Simulation summary

KCl in Pm-3m
functional: PBE
mean atomic volume: 28.2 Å3/atom
observed: KCl (Fm-3m): volume = 31.15 Å³/atom (diffraction)

orthorhombic Hf1 N2 Sn1 in Ima2
functional: LDA
mean atomic volume: 16.2 Å3/atom

In3Al2GaN6 in Cm
functional: PBE+D3(BJ)
mean atomic volume: 13.2 Å3/atom

tetragonal Ge1 Te1 Th1 in I4/mmm
functional: PET-MAD-S 1.6 (machine-learned potential)
mean atomic volume: 27.3 Å3/atom

orthorhombic Cd2 Pb1 S3 in Imm2
functional: PBEsol
mean atomic volume: 27.5 Å3/atom

trigonal Mo1 N2 Ta1 in P-3m1
functional: PBEsol
mean atomic volume: 10.2 Å3/atom

orthorhombic Hf1 N1 Zr1 in Pmn21
functional: SevenNet-l3i5 (machine-learned potential)
mean atomic volume: 16.0 Å3/atom

BiPO4 in Cmcm
functional: PBEsol
mean atomic volume: 13.3 Å3/atom
observed: BiPO4 (P21/m): volume = 13.44 Å³/atom (diffraction)

half-Heusler ScPdSb
functional: PET-OMAD-S (machine-learned potential)
mean atomic volume: 20.8 Å3/atom

cubic C1 Hf4 N3 in Pm-3m
functional: LDA
mean atomic volume: 11.3 Å3/atom

hexagonal Bi1 Pd1 in P63/mmc
functional: PBEsol
mean atomic volume: 22.1 Å3/atom
observed: volume = 22.04 Å³/atom (diffraction)

rhombohedral As2 Ca3 O8 in R-3m
functional: PBEsol
mean atomic volume: 12.6 Å3/atom

monoclinic ordered NbAs0.75P0.25 in Cm
functional: r2SCAN
mean atomic volume: 17.2 Å3/atom

Ti in P6/mmm
functional: PET-OMat-S (machine-learned potential)
mean atomic volume: 17.1 Å3/atom
observed: Ti (P63/mmc): volume = 17.64 Å³/atom (diffraction)

orthorhombic ordered Zr0.5Ti0.5O2 in Pmn21
functional: rigid-ion Morse (force field)
mean atomic volume: 19.3 Å3/atom

rock salt LuBi
functional: PET-OMat-S (machine-learned potential)
mean atomic volume: 30.4 Å3/atom

TiFeS2 in P-3m1
functional: PET-OMat-S (machine-learned potential)
mean atomic volume: 14.4 Å3/atom

alpha-NiS
functional: PBE
mean atomic volume: 13.4 Å3/atom
observed: volume = 13.71 Å³/atom (300 K, diffraction)

rhombohedral Al3 Ge1 Pd3 Pt1 in R3
functional: PBEsol
mean atomic volume: 14.5 Å3/atom

rhombohedral Bi2 Ge1 Se2 Te2 in R3m
functional: rev-vdW-DF2
mean atomic volume: 29.9 Å3/atom

rhombohedral Al1 B1 Sb2 in R3m
functional: r2SCAN
mean atomic volume: 23.7 Å3/atom

monoclinic As1 S1 Se2 Tl3 in Cm
functional: r2SCAN
mean atomic volume: 29.4 Å3/atom

BaCr2As2 in I4/mmm
functional: MACE-MPA-0 (machine-learned potential)
remark: not the ground state; doubtful: it relaxed to a cell whose proportions differ from the given one's by over 8%
mean atomic volume: 20.9 Å3/atom

trigonal Al1 Ru1 W1 in P3m1
functional: PBE
mean atomic volume: 15.0 Å3/atom

hexagonal Mo1 Se1 Te1 in P63mc
functional: PBE+D3(BJ)
mean atomic volume: 21.8 Å3/atom

trigonal Ga3 P2 Sb1 in P3m1
functional: PET-MAD-S 1.6 (machine-learned potential)
mean atomic volume: 22.9 Å3/atom

orthorhombic As2 Fe1 in Pnnm
functional: PBE
mean atomic volume: 15.3 Å3/atom
observed: volume = 15.23 Å³/atom (diffraction)

rhombohedral Co3 Pd1 Si4 in R3
functional: PBEsol
mean atomic volume: 11.4 Å3/atom

orthorhombic ordered Ga0.4Al0.6As in Imm2
functional: PBE
mean atomic volume: 23.6 Å3/atom

orthorhombic ordered Ge0.5Si0.5O2 in C2221
functional: PBEsol+U
mean atomic volume: 13.3 Å3/atom

tetragonal Pb1 S2 Se2 Sn3 in P4/mmm
functional: r2SCAN+SOC
mean atomic volume: 26.3 Å3/atom

monoclinic ordered SnS1.25Se0.75 in Pm
functional: PBE+D3(BJ)
mean atomic volume: 23.7 Å3/atom